Crystal  Symmetry  Case  Functional  Remark  Highest-frequency Γ mode without LO–TO splitting [cm-1]  lab value
AgGaSTe  I212121, orthorhombic  -  MACE-MPA-0 (machine-learned potential)  without LO-TO splitting  287  -
Bi2SnTe  I-42d, tetragonal  -  GGA-PBEsol  without LO-TO splitting  126  -
Ti2GaC  R-3m  -  PET-MAD-S 1.6 (machine-learned potential)  without LO-TO splitting  627  -
Sb2Te  P4/nmm, tetragonal  -  rVV10  without LO-TO splitting  127  Sb2Te (P-3m1): highest zone-centre phonon = 162 cm⁻¹ (film, Raman at room temperature)
BeZnS2  I-42d  -  PET-MAD-S 1.6 (machine-learned potential)  without LO-TO splitting  566  -
double perovskite Ba2CdWO6  -  -  HSE06  without LO-TO splitting  861  highest zone-centre phonon = 845 cm⁻¹ (powder, Raman)
MgTiZnPt  F-43m, cubic  -  MACE-MPA-0 (machine-learned potential)  without LO-TO splitting  289  -
Ta2O5  C2/m, monoclinic  (100) plane strained biaxially by +1%  GGA-PBEsol  without LO-TO splitting  971  -
zinc-blende GaSb  -  strained +2.4% in shear between [001] and [110]  rev-vdW-DF2  without LO-TO splitting  214  GaSb (F-43m): highest zone-centre phonon = 226 cm⁻¹ (by Raman scattering, on a bulk sample)
Rb2H2S  C2/c  on the lattice of K2H2S  r²SCAN  without LO-TO splitting  4237  -
GaAsO4  C2221, orthorhombic  -  GGA-PBEsol  without LO-TO splitting  922  -
Mg2Ir3Zn3  Amm2, orthorhombic  -  GGA-PBEsol  without LO-TO splitting  355  -
Nb3Fe  Fm-3m, cubic  -  HISS  doubtful: a missing or small moment may come from starting with too little spin, or none; without LO-TO splitting  261  -
Nb2O2IBr3  P1, triclinic  uniaxial strain ε = +3% along [010]  rVV10  without LO-TO splitting  409  -
HfAuIn  F-43m  -  LDA  without LO-TO splitting  179  -
Cu2ZnI4  I-42m  -  r2SCAN+D3(BJ)-ATM  without LO-TO splitting  175  -
Cu2HgGeSTe2Se  Cm, monoclinic  fixed Cu2HgSiSTe2Se cell  GGA-PBEsol  without LO-TO splitting  324  -
Y2Ga2AlN5  R-3m, rhombohedral  fixed Y2Sc2AlN5 cell  GGA-PBEsol  without LO-TO splitting  614  -
Mo3HfCN3  P4mm, tetragonal  -  GGA-PBEsol  without LO-TO splitting  579  -
Pb3MgGeTe5  R3m, rhombohedral  fixed Pb3MgSnTe5 cell  GGA-PBEsol  without LO-TO splitting  195  -
Sc3VO4Br4  Fmm2, orthorhombic  at 1.5 gigapascals  rVV10  without LO-TO splitting  643  -
Al7NAs6  R3, rhombohedral  -  PET-OMat-S (machine-learned potential)  without LO-TO splitting  542  -
Co4P4SeS3  R3, rhombohedral  (10-10) plane strained biaxially by -1.2%  r²SCAN  without LO-TO splitting  481  -
TiGaSb  P4/nmm, tetragonal  -  GGA-PBEsol  without LO-TO splitting  259  -